DFT results

## VMo3N2 in C2/m
DFT (LDA) results
volume per atom: 11.3 A^3/atom

## MoP in P-6m2
DFT-r2SCAN results
volume per atom: 14.4 A^3/atom
expt.: volume 14.35 Å³/atom (diffraction)

## C49 TiSi2 in Cmcm
DFT-PBE results
volume per atom: 14.3 A^3/atom
expt.: TiSi2 (Fddd): volume 14.14 Å³/atom (diffraction)

## CoFe in Amm2, -0.5% uniaxial strain parallel to [001]
DFT-PBE results
volume per atom: 11.4 A^3/atom
expt.: unstrained CoFe (Pm-3m): volume 11.66 Å³/atom (diffraction)

## TiWO5 in Pmn21, +0.8% biaxial strain in the (001) plane
PET-OMat-S (machine-learned potential) results
volume per atom: 13.7 A^3/atom

## MgCr2Se4 in Fd-3m
PET-OMat-S (machine-learned potential) results
volume per atom: 22.2 A^3/atom

## PtP2 in P-3m1
PBE+D3(BJ) results
volume per atom: 14.5 A^3/atom
expt.: PtP2 (Pa-3): volume 15.40 Å³/atom (diffraction)

## cubic PbTiO3 in Pm-3m
vdW-DF-cx results
volume per atom: 12.2 A^3/atom
expt.: PbTiO3 (P4mm): volume 12.68 Å³/atom (298 K, diffraction)